calcium tantalum oxynitride (Pmc21) was studied in HSEsol, where its computed band gap equals 2.60 eV. Measurements on CaTaO2N (perovskite, Pnma) find an optical gap of 2.4 eV (powder, 298 K, diffuse reflectance onset).

Within B3LYP, gamma-tritin tetranitride (with r2SCAN cell and atomic positions) is found to have a computed band gap of 1.93 eV. Experiment gives Sn3N4 (Fd-3m) a band gap of 1.6 eV (powder, soft X-ray absorption and emission spectroscopy).